DFT results

In the lab, unstrained MgO (Fm-3m) shows a band gap of 7.8 eV.
Task: estimate the mTASK result for magnesium oxide in No. 225 (+0.8% uniaxial strain parallel to [110]).
Answer: calculated VBM–CBM gap 7.5 eV

Q: What does r2SCAN give for WZ indium arsenide (+0.8% uniaxial strain parallel to [0001])?
A: The softest optical mode frequency at q = 0 (negative if unstable) is 42.85 cm^-1.

Q: What does PBEsol give for PtRh2YB in No. 123 (remark: without LO-TO splitting)?
A: The ω_max(Γ) is 590 cm^-1.

Q: What does PET-OMAD-S+D3(BJ) (machine-learned potential) give for ZrSSe in No. 11?
A: The softest optical mode frequency at q = 0 (negative if unstable) is 80.68 cm^-1.

Q: What does SevenNet-0 (machine-learned potential) give for ditungsten nitride in No. 194?
A: The volume is 12 Å³ per atom.

Task: estimate the r2SCAN result for Mg6SeS5 in P-62m.
Answer: electron band mass 0.42 m_e

Q: What does HSE06 give for α-VIr in Cmmm (remark: without LO-TO splitting)?
A: The ω_max(Γ) is 393 cm^-1.

Task: estimate the rev-vdW-DF2 result for Ba3SeTe2 in No. 71.
Answer: compression modulus 34 GPa